Calculated properties

- CdSnO2 (space group #99): PBE+D3 calculated smallest direct gap 1.338 eV
- Al5Ta3 (space group #47): PBE lattice constant a 3.876 Å, lattice constant b 4.077 Å, lattice constant c 8.310 Å, density 8.569 g/cm³, mean distance to the nearest neighbour 2.775 Å, shortest distance from Ta to its first shell of neighbours 2.738 Å
- HfWSi4 (space group Amm2): r2SCAN (remark: doubtful: it includes the strain energy of another functional's geometry) formation energy -0.16 eV per atom
- Ga2NP (space group P3m1), -1.5% biaxial strain in the (0001) plane: MACE-MPA-0 (machine-learned potential) volume 15.8 Å³ per atom
- anatase-type SnO2 (space group I41/amd): PBE calculated band gap 1.27 eV; vs measured: SnO2 (P42/mnm): band gap = 3.6 eV (bulk)
- CaTiO3 (calcium titanium oxide) (space group #160): WC calculated band gap 2.34 eV; vs measured: CaTiO3 (Pnma): band gap = 3.62 eV
- Pt3NiSi4 (space group #6), (100) in-plane biaxial strain of +2%: PBE lattice constant a 5.411 Å, lattice constant b 3.641 Å, lattice constant c 6.067 Å, density 10.51 g/cm³, mean distance to the nearest neighbour 2.406 Å, shortest distance from Ni to its first shell of neighbours 2.390 Å
- InGaPSb (space group Pmm2): PBEsol volume 26.8 Å³ per atom
- WSSe, sheet, -1% biaxial strain in its plane: PBE ionization energy 5.32 eV
- Ta4Li2O11 (space group #167): r2SCAN hole mass (harmonic mean over directions) 1.375 m_e
- Ti5TlS8 (space group #12), (001) in-plane biaxial strain of -1.2%: PBEsol volume 17.6 Å³ per atom
- Ag4AsF (space group #166), under 5 GPa pressure: PBEsol density of states within about 0.2 eV of the Fermi level 0.172 states/eV per atom
- ZnCdSeTe (space group #156): PBE (remark: without LO-TO splitting) highest zone-center phonon 215 cm⁻¹
- Ba3RhMn2O9 (space group R3m): rSCAN (remark: doubtful) density of states within about 0.4 eV of the Fermi level 0.272 states/eV per atom, spin polarisation near the Fermi level -68.46 %
- rock salt rubidium bromide, under 3 GPa pressure: PBE+SOC electron effective mass 0.36 electron masses
- ordered Sn0.1Si0.4Ge0.5 (space group #82): GW (G₀W₀@PBE) calculated smallest direct gap 1.557 eV
- ZnPb2O3 (space group #12), at the lattice parameters of Sn2ZnO3: WC electron effective mass 0.34 electron masses
- Au2PTe3I2 (space group #6), (001) in-plane biaxial strain of -1%: PBE volume 30.4 Å³ per atom
- Sn2Mo (space group #180), (0001) in-plane biaxial strain of +1.6%: r2SCAN calculated band gap 0.31 eV
- w-BN (space group P63mc), +2% biaxial strain in the (10-10) plane: GFN1-xTB (tight binding) lowest optical phonon at the zone centre (negative if imaginary) 452.1 cm⁻¹
- BiPb (space group #123): PBE volume 32.3 Å³ per atom
- Fe2Mn3LiO8 (space group #160), under 6 GPa pressure: SevenNet-l3i5 (machine-learned potential) volume 10.5 Å³ per atom
- Na3As-type sodium antimonide, (0001) in-plane biaxial strain of +0.75%: PBEsol strain normal to the (0001) plane -0.136 %
- Sn3Ge2SiN8 (space group #6), (001) in-plane biaxial strain of -1%: PBE0@PBE calculated smallest direct gap 3.102 eV
- ordered W0.5Mo0.5O3 (space group #51), ordered, space group Pmma, 33% unlike pairs: PET-OMat-S (machine-learned potential) energy relative to the Pmma order with 67% unlike pairs -0.547 meV/atom
- Pd2Pt2GeSi3 (space group #6), -2.4% axial strain in the [100] direction: PBEsol density of states within about 0.2 eV of the Fermi level 0.260 states/eV per atom, energy relative to the unstrained cell 5.104 meV/atom, uniaxial stress, positive in tension -4.727 GPa
- InAlGa2O6 (space group Cm), +3.6% uniaxial strain along [100]: SevenNet-l3i5 (machine-learned potential) volume 11.2 Å³ per atom
- MoSb (space group P-6m2): MACE-MPA-0 (machine-learned potential) formation energy 0.26 eV per atom
- ordered Ge0.875Si0.125 (space group #156): GFN1-xTB (tight binding) volume 24.0 Å³ per atom
- TaBiBa2O6 (space group #38): MACE-MPA-0 (machine-learned potential) (remark: without LO-TO splitting) highest zone-center phonon 748 cm⁻¹
- MoP (molybdenum phosphide) (space group #194), initially P63/mmc: PBEsol volume 14.1 Å³ per atom; vs measured: MoP (P-6m2): volume = 14.35 Å³/atom (diffraction)
- Al4C2Si (space group R3m): LDA lattice constant a 3.206 Å, lattice constant c 31.93 Å, density 2.804 g/cm³, mean distance to the nearest neighbour 2.097 Å